First-principles data

We ran rev-vdW-DF2 on 1T-HfSe2 [P-3m1] and found that its lattice parameter a is 3.734 Å, its unit-cell edge length c is 6.166 Å, its volumetric mass density is 7.503 g cm⁻³ and its mean distance to the closest neighbouring atom is 2.674 Å. When it is measured, a = 3.742, c = 6.153 Å (powder X-ray diffraction) and the density is 7.46 g/cm³. When ordered Sn₁.₅Ge₀.₅C [No. 119] (under uniaxial strain of +1% in the [110] direction) is calculated with DFT (PBEsol), the mean ε_trans is -0.326 %. When Ce2YScO6 [P3m1] is calculated with DFT (PBEsol), the maximum local spin moment is 0.889 μB. When Cu3Au-type Pt₃Zn (under uniaxial strain of +1% in the [001] direction) is calculated with AM05, the N(E) within ~0.2 eV of EF is 0.901 states/eV per atom. When lutetium sulfide (LuS) [No. 194] is calculated with PET-MAD-S 1.6 (machine-learned potential), the formation energy from the elements is -2.0 eV/atom. In experiments on LuS (Fm-3m), the formation enthalpy is -416.6 kJ/mol (powder, 298 K, Knudsen effusion mass spectrometry with Gibbs-Duhem integration). We ran optB88-vdW on Sb2Se2Te [R3m] and found that its average volume per atom is 30 A^3/atom. Experiment gives it a volume of 28.79 Å³/atom (diffraction). We ran optB88-vdW on Zn2Sn2C3 [R3m] and found that its N(E) within ~0.2 eV of EF is 0.151 states/eV per atom. When PdPb2Zn [Pmm2] is calculated with DFT (r2SCAN), the N(E) within ~0.2 eV of EF is 0.354 states/eV per atom. We ran revPBE on SnGeSi4N8 [Pm] and found that its electron band mass is 0.45 m₀. When potassium magnesium iron fluoride (K₂MgFeF₆) [No. 65] is calculated with PBE+U, the lattice parameter a is 5.772 Å, the length of lattice vector b is 5.859 Å and the unit-cell edge length c is 8.283 Å. When Pb2SnTiO6 [P4/mmm] is calculated with DFT (PBEsol), the formation energy from the elements is -1.9 eV/atom. We ran PBE0@PBE on ordered MoS₁.₅Se₀.₅ [No. 156] (under uniaxial strain of -3% in the [0001] direction) and found that its calculated VBM–CBM gap is 1.6 eV. Experiment gives MoS1.5Se0.5 (alloy, P63/mmc) an optical gap of 1.79 eV (1 layer, photoluminescence). We ran DFT (PBE) on ScInN2 [P4/mmm] (+3.6% uniaxial strain along [110], other dimensions held) (remark: without LO-TO splitting) and found that its highest phonon wavenumber at q = 0 (without LO–TO splitting) is 486 cm⁻¹. We ran DFT (r2SCAN) on intermetallic Fe₂PtNi [No. 47] and found that its magnetic moment is 1.8 Bohr magnetons per atom. When PdAgAl4 [R-3m] (at 7.5 GPa) is calculated with SCAN, the N(E) within ~0.2 eV of EF is 0.317 states/eV per atom. When a sheet of MoTe2 is calculated with MS2, the ionization potential (IP) is 5.0 eV. When ordered Al₀.₅Ga₁.₅O₃ [No. 8] is calculated with DFT (PBEsol) (remark: doubtful), the hole eff. mass (directional harmonic avg.) is 3.189 m₀. When GeHfN₂ [No. 166] is calculated with PBE0, the calculated VBM–CBM gap is 1.4 eV. When NbWSSe₃ [No. 156] (+0.5% biaxial strain parallel to (0001)) is calculated with PBE+D3(BJ), the calculated VBM–CBM gap is 0.0 eV. When lanthanum bismuth iron oxide (LaBiFe₂O₆) [No. 146] (-0.8% biaxial strain parallel to (0001)) is calculated with DFT (r2SCAN), the calculated VBM–CBM gap is 0.4 eV. As measured, unstrained LaBiFe2O6 (orthorhombic perovskite, Pnma) has a band gap of 2.17 eV (ceramic, UV-Vis-NIR diffuse reflectance). We ran DFT (PBEsol) on ordered Cd₀.₅Hg₀.₅O [No. 123] (+2.25% [100] uniaxial strain, lateral dimensions fixed) and found that its N(E) within ~0.2 eV of EF is 0.170 states/eV per atom, its average Fermi velocity is 3.623 10⁵ m/s, its E(ε) − E(0) is 3.372 meV atom⁻¹ and its uniaxial stress (+ tensile, − compressive) is 3.803 GPa. When MoSeS [No. 12] (+1% biaxial strain parallel to (100)) is calculated with SevenNet-0+D3(BJ) (machine-learned potential), the average volume per atom is 19 A^3/atom. We ran DFT (r2SCAN) on Pt2HgTe3 [P-3m1] (-1% biaxial strain in the (0001) plane) and found that its average volume per atom is 25 A^3/atom. When Li4Ti3Cr5O16 [Cm] is calculated with DFT (r2SCAN), the maximum local spin moment is 2.910 μB. We ran PET-OMAD-S (machine-learned potential) on magnesium cadmium zinc oxide (Mg₂CdZn₂O₅) [No. 160] (+1.5% biaxial strain parallel to (101̄0)) and found that its E(ε) − E(0) is 3.152 meV atom⁻¹ and its mean biaxial stress (tension positive) is 2.674 GPa. When Hf4ZrSe10 [P-3m1] (-0.8% biaxial strain in the (0001) plane) is calculated with SevenNet-l3i5+D3(BJ) (machine-learned potential), the average volume per atom is 24 A^3/atom. When PtCoGe2 [Pmc21] is calculated with revTPSS, the calculated VBM–CBM gap is 0.0 eV. We ran DFT (PBE) on TiSiCSn [No. 160] and found that its N(E) within ~0.2 eV of EF is 0.610 states/eV per atom, its spin polarisation in the vicinity of the Fermi level is 12.50 % and its maximum local spin moment is 0.641 μB. We ran DFT (PBEsol) on lithium strontium indium telluride (Li₃SrInTe₄) [No. 215] and found that its calculated lowest direct bandgap is 0.887 eV. When Co3Zn3As2 [Pmm2] is calculated with MACE-MPA-0 (machine-learned potential), the lowest zone-center optical phonon frequency (negative if imaginary) is 16.41 cm⁻¹. When niobium tungsten carbide (Nb₄W₂C₃) [No. 12] is calculated with DFT (r2SCAN), the average volume per atom is 13 A^3/atom. When molybdenum arsenide (MoAs) [No. 109] is calculated with rev-vdW-DF2, the formation energy from the elements is -0.1 eV/atom.